triclinic Ag<sub>7</sub>AlF<sub>12</sub> (P-1); r2SCAN (remark: without LO-TO splitting); highest zone-center phonon frequency: 570 cm-1
orthorhombic cesium nitridotrioxoosmate(VIII) (Pnma); r2SCAN (remark: has imaginary modes; without LO-TO splitting); highest zone-center phonon frequency: 1089 cm-1
monoclinic Ba<sub>3</sub>Fe<sub>2</sub>O<sub>8</sub> (C2/m); r2SCAN+U (remark: has imaginary modes; without LO-TO splitting); highest zone-center phonon frequency: 775 cm-1
monoclinic Sr<sub>2</sub>FeTaO<sub>6</sub> (P2<sub>1</sub>/c); r2SCAN+U (remark: without LO-TO splitting); highest zone-center phonon frequency: 838 cm-1
monoclinic Ba<sub>2</sub>Bi<sub>2</sub>O<sub>2</sub>Se<sub>3</sub> (C2/m); r2SCAN+rVV10 (remark: without LO-TO splitting); highest zone-center phonon frequency: 545 cm-1
trigonal ScTiSbO<sub>6</sub> (P-31c); r2SCAN (remark: without LO-TO splitting); highest zone-center phonon frequency: 733 cm-1
(C4H10N2)(C6H6O2) (P-1); r2SCAN+rVV10 (remark: without LO-TO splitting); highest zone-center phonon frequency: 3445 cm-1
trigonal CaMg<sub>2</sub>AsP (P3m1); r2SCAN (remark: without LO-TO splitting); highest zone-center phonon frequency: 312 cm-1
orthorhombic CrGeAsO (Pmc2<sub>1</sub>); r2SCAN (remark: has imaginary modes; without LO-TO splitting); highest zone-center phonon frequency: 546 cm-1
BaNi(SeO3)2 (C2/c); r2SCAN+U (remark: without LO-TO splitting); highest zone-center phonon frequency: 844 cm-1
rhombohedral CaBi<sub>2</sub>O<sub>4</sub> (R3m); r2SCAN (remark: has imaginary modes; without LO-TO splitting); highest zone-center phonon frequency: 526 cm-1
monoclinic WO3 (P21/c); r2SCAN (remark: without LO-TO splitting); highest zone-center phonon frequency: 1075 cm-1
tetragonal CuMnSbO<sub>6</sub> (P4<sub>2</sub>nm); r2SCAN+U (remark: without LO-TO splitting); highest zone-center phonon frequency: 779 cm-1
tetragonal cadmium indium selenide (I-42m); r2SCAN+rVV10 (remark: without LO-TO splitting); highest zone-center phonon frequency: 218 cm-1
trigonal Cu<sub>3</sub>P<sub>2</sub>S<sub>8</sub> (P-3m1); r2SCAN+rVV10 (remark: without LO-TO splitting); highest zone-center phonon frequency: 616 cm-1
monoclinic ordered RuSb<sub>0.5</sub>As<sub>1.5</sub> (Pm); r2SCAN (remark: without LO-TO splitting); highest zone-center phonon frequency: 296 cm-1
monoclinic CdGa<sub>2</sub>Cl<sub>8</sub> (C2/m); r2SCAN+rVV10 (remark: without LO-TO splitting); highest zone-center phonon frequency: 416 cm-1
cubic Er<sub>3</sub>Au<sub>3</sub>Sb<sub>4</sub> (I-43d); r2SCAN (remark: without LO-TO splitting); highest zone-center phonon frequency: 178 cm-1
monoclinic AgPtCl<sub>2</sub>F<sub>4</sub> (C2/m); r2SCAN (remark: has imaginary modes; without LO-TO splitting); highest zone-center phonon frequency: 555 cm-1
monoclinic K<sub>3</sub>Na<sub>2</sub>LiTeO<sub>6</sub> (Cc); r2SCAN (remark: without LO-TO splitting); highest zone-center phonon frequency: 660 cm-1
arsenopyrite iron arsenide sulfide; r2SCAN (remark: without LO-TO splitting); highest zone-center phonon frequency: 452 cm-1
hexagonal chromium(III) nitride (P6<sub>3</sub>/mmc); r2SCAN (remark: without LO-TO splitting); highest zone-center phonon frequency: 661 cm-1; vs lab value: CrN (Fm-3m): highest zone-centre phonon = 403 cm⁻¹ (film, 300 K, far-infrared ellipsometry)
rhombohedral SrBiFeTiO<sub>6</sub> (R3); r2SCAN+U (remark: without LO-TO splitting); highest zone-center phonon frequency: 759 cm-1
rhombohedral CdIn<sub>4</sub>Sb<sub>4</sub>Se (R3m); r2SCAN+rVV10 (remark: without LO-TO splitting); highest zone-center phonon frequency: 205 cm-1
ZnB2O4 (C2/c); r2SCAN (remark: without LO-TO splitting); highest zone-center phonon frequency: 1135 cm-1
cubic strontium aluminum niobate (Fm-3m); r2SCAN (remark: without LO-TO splitting); highest zone-center phonon frequency: 848 cm-1
monoclinic Sr<sub>3</sub>Pt<sub>2</sub>O<sub>6</sub> (C2/c); r2SCAN (remark: without LO-TO splitting); highest zone-center phonon frequency: 617 cm-1
CaY2Si2S8 (Cc); r2SCAN (remark: without LO-TO splitting); highest zone-center phonon frequency: 566 cm-1
orthorhombic CaTi<sub>2</sub>O<sub>4</sub> (Cmcm); r2SCAN+U (remark: without LO-TO splitting); highest zone-center phonon frequency: 726 cm-1
trigonal ordered W<sub>0.5</sub>Mo<sub>0.5</sub>SeS (P-3m1); r2SCAN+rVV10 (remark: without LO-TO splitting); highest zone-center phonon frequency: 431 cm-1
monoclinic C<sub>5</sub>H<sub>8</sub>BF<sub>3</sub>N<sub>2</sub> (P2<sub>1</sub>/m); r2SCAN+rVV10 (remark: has imaginary modes; without LO-TO splitting); highest zone-center phonon frequency: 3295 cm-1
cubic tribarium silicate (P-43m); r2SCAN (remark: without LO-TO splitting); highest zone-center phonon frequency: 858 cm-1